Simulation summary

* antiperovskite K3OBr: HSE06 calculated band gap E_g 2.15 eV
* Sr2ThTiO6 [P21/c]: HSE06 calculated band gap E_g 4.65 eV
* half-Heusler LiMgBi [F-43m]: HSE06 calculated band gap E_g 1.07 eV [measured: band gap = 0.4 eV (antifluorite type)]
* KAl(CO3)2 [P-3m1]: r2SCAN+rVV10 calculated band gap E_g 3.74 eV
* Cs2Be2O3 [P21/c]: HSE06 calculated band gap E_g 4.76 eV
* NdAuSb2 [P4/nmm]: r2SCAN+rVV10 (remark: 4f levels left out) calculated band gap E_g 0.00 eV
* Cs2GeI2Cl4 [I4/mmm]: DD-r2SCANH with spin-orbit coupling calculated band gap E_g 2.29 eV
* CdClF [P4/nmm]: r2SCAN calculated band gap E_g 3.09 eV
* V3O5 [Cmcm]: HSE06 calculated band gap E_g 0.00 eV [measured: V3O5 (semiconducting low-temperature phase, P2/c): optical gap = 0.62 eV (single crystal, 296 K, direct-transition plot, approximate, reflectance)]
* K2CuAuF6 [I4/mmm]: r2SCAN calculated band gap E_g 0.00 eV
* full-Heusler Ru2TiSi: HSE06 calculated band gap E_g 0.73 eV [measured: band gap = 0.24 eV (polycrystal)]
* Ra3SrTh2O8 [Cm]: HSE06 calculated band gap E_g 4.18 eV
* K2NaSb [F-43m]: HSEsol calculated band gap E_g 1.40 eV
* PbSiO3 [Pm-3m]: HSE06 calculated band gap E_g 2.77 eV
* LiTaN2 [P-3m1]: HSE06 calculated band gap E_g 2.23 eV
* RbKNaAs [F-43m]: HSE06 calculated band gap E_g 1.21 eV
* Na3LuF6 [R-3]: r2SCAN calculated band gap E_g 6.22 eV
* anti-K2NiF4-type Ca4P2O: HSE06 calculated band gap E_g 2.05 eV
* Ba2ZnTeO6 [Fm-3m]: HSE06 calculated band gap E_g 2.62 eV [measured: Ba2ZnTeO6 (12-layer polytype, R-3m): band gap = 3.52 eV (powder, UV-visible absorption)]
* BeMnO2 [Pna21]: HSE06 calculated band gap E_g 3.81 eV
* RaIn2Te4 [I422]: HSE06 calculated band gap E_g 1.58 eV
* Cs2PbSn [Pmmn]: HSE06 calculated band gap E_g 1.39 eV
* Zr2Ir2SnSe [I-42d]: PBE calculated band gap E_g 0.18 eV
* Ti5Se3S3Cl8 [P3]: r2SCAN+rVV10 calculated band gap E_g 0.09 eV